shandite-type Pb2Rh3Se2 was studied in r2SCAN, where its magnetic moment per atom equals 0.00 μB per atom.

CeH2O6P2 [#164] was studied in r2SCAN+rVV10, where its mass per unit volume equals 3.36 g/cc, its E_compound − E_competing phases equals 120 meV atom⁻¹ and its E_coh equals 5.29 eV/atom.

Within r2SCAN, Ba2La2ZnW2O12 [R-3] is found to have a κL (avg., isotopically pure, 300 K, r2SCAN-BTE) of 2.27 W/mK and a four-phonon (4ph) share of scattering among the phonons responsible for heat transport at 300 K from the Peierls–Boltzmann equation in r2SCAN of 7 %.

Ge2W [#62] was studied in r2SCAN, where its cell volume per atom equals 15.7 Å^3/atom.

Within a calculation of effective masses (r2SCAN on HSE06+D3's structure, without spin-orbit coupling), WO2Br2 [Cc] is found to have a maximum eigenvalue of the hole effective-mass tensor of 9.22 mₑ, a VB1–VB2 splitting at the VBM of 0.08 eV, a closest approach in energy of the next band to the lowest conduction band in the vicinity of the CBM of 0.16 eV and a minimum energy spacing between the highest and second-highest valence bands near the band edge of 0.01 eV.

Within PBE, Ge3ScY4 [#162] is found to have a signed spin polarisation of the current (majority +, minority −) of 0.0 %.

Within r2SCAN+rVV10, P3Sr [#12] is found to have a formation energy from the elements of -0.80 eV/atom.

MoAsTe [R-3m] was studied in HSE06, where its computed electronic band gap equals 1.04 eV.

LiAg2Ga [Fm-3m] was studied in r2SCAN, where its mass per unit volume equals 7.76 g/cc, its E_compound − E_competing phases equals -12 meV atom⁻¹, its E_coh equals 2.73 eV/atom and its Fermi-level density of states equals 0.27 per eV per atom.

Within G0W0@r2SCAN, orthorhombic CaO6Ta2 (start: r²SCAN) is found to have a smallest direct energy gap from single-shot GW with r²SCAN orbitals and eigenvalues of 5.56 eV and an energy difference between the lowest direct and fundamental quasiparticle gaps (G₀W₀, r²SCAN starting point) of 0.00 eV.

BCaLiO3 [#176] was studied in r2SCAN, where its cell volume per atom equals 11.4 Å^3/atom. Experiment gives BCaLiO3 (Pbca) a volume of 10.30 Å³/atom (diffraction).

Within r2SCAN, AlBe3Pd2Ru2 [#123] is found to have a formation energy from the elements of -0.51 eV/atom.

BiCs3O4 [#62] was studied in r2SCAN+rVV10, where its cell volume per atom equals 25.8 Å^3/atom.

Within r2SCAN, of the electrons alone, at long wavelengths, TiGeO4 [Pmn21] is found to have a RI of 2.319 and a n_max − n_min of 0.246.

BaNaP [#189] was studied in r2SCANh, where its computed min. direct gap equals 1.71 eV and its mass per unit volume equals 3.72 g/cc.

Within TASK, GeLi2MoO6 [#146] is found to have a computed energy difference ΔEg between the smallest direct and fundamental band gaps in TASK of 0.02 eV.